nadorite (PbSbO2Cl): calculated and measured properties

### Density
| source | value | notes |
|---|---|---|
| expt. | 7.06 g/cm³ | nadorite, single crystal, calculated from X-ray cell |
| expt. | 7.02 g/cm³ | nadorite |
| r²SCAN+rVV10 | 7.1 g/cm³ | calculated |
| DFT (PBE) | 6.678 g/cm³ | calculated |
| r²SCAN+U | 6.93 g/cm³ | calculated |
| hybrid DFT (HSE06) | 6.91 g/cm³ | calculated |
| DFT (r2SCAN) | 6.93 g/cm³ | calculated |
| DFT (PBEsol) | 7.17 g/cm³ | calculated |
| HSE06+D3 | 7.29 g/cm³ | calculated |

### Volume
| source | value | notes |
|---|---|---|
| expt. | 18.69 Å³/atom | diffraction |
| r²SCAN+U | 18.99 Å³/atom | calculated |
| AM05 | 18.81 Å³/atom | calculated |
| DFT (PBE) | 19.71 Å³/atom | calculated |
| MACE-MPA-0 (machine-learned potential) | 19.96 Å³/atom | calculated |
| HSE06+D3 | 18.06 Å³/atom | calculated |
| hybrid DFT (HSE06) | 19.05 Å³/atom | calculated |
| r²SCAN+rVV10 | 18.55 Å³/atom | calculated |
| DFT (r2SCAN) | 18.99 Å³/atom | calculated |
| PET-OMat-S (machine-learned potential) | 19.61 Å³/atom | calculated |
| MS0 | 19.08 Å³/atom | calculated |
| DFT (PBEsol) | 18.42 Å³/atom | calculated |
| BEEF-vdW | 19.99 Å³/atom | calculated |
| PBE0 | 19.01 Å³/atom | calculated |
| DFT-LDA | 17.79 Å³/atom | calculated |